DFT results

formula, space group, system, functional, result, measured
monoclinic HfO2, P21/c, -, PBE0@PBE, computed bandgap energy 6.62 eV, band gap = 5.8 eV (monoclinic)
zinc-blende BP, F-43m, -, r2SCAN, volume per atom 11.7 A^3/atom, volume = 11.68 Å³/atom (diffraction)
GeO, Pmn2_1, -, PBE, electron effective mass m* 0.40 mₑ, -
CaCdGe, P-62m, -, LDA, formation energy per atom -0.58 eV per atom, -
GeTe, P6_3/mmc, -, PET-OMat-S (machine-learned potential), Hill shear modulus 25.05 GPa; VRH-averaged elastic modulus E 63.51 GPa; total-energy difference E − E_R3m 62.90 meV atom⁻¹, "GeTe (R3m): shear modulus = 20 GPa (resonant ultrasound spectroscopy at room temperature), Young's modulus = 50.9 GPa (resonant ultrasound spectroscopy at room temperature)"
CuW3, Fm-3m, -, MACE-MPA-0 (machine-learned potential), volume per atom 15.3 A^3/atom, -
Si3CO8, C2/m, at 8 GPa, PBE, distance from silicon to the furthest atom in its first coordination sphere 1.885 angstrom; ΔV/V0 -4.874 %, -
NaGaSe2, I-42d, -, PBEsol, formation energy per atom -0.82 eV per atom, -
Ba2LaAg3O6, P4/mmm, +4.5% biaxial strain in the (110) plane, PBEsol, volume per atom 18.2 A^3/atom, -
ordered In0.5Al0.5N, P-6m2, -, r2SCAN, volume per atom 12.6 A^3/atom, -
Li2NbBiO6, R3, -0.8% uniaxial strain along [1-100], HSE06@PBE, computed bandgap energy 2.94 eV, -
ordered InSb0.75P0.25, P-43m, +0.75% uniaxial strain along [110], MACE-MPA-0+D3(BJ) (machine-learned potential), lowest optical-branch frequency at the BZ center (negative for an imaginary mode) 39.04 cm^-1, -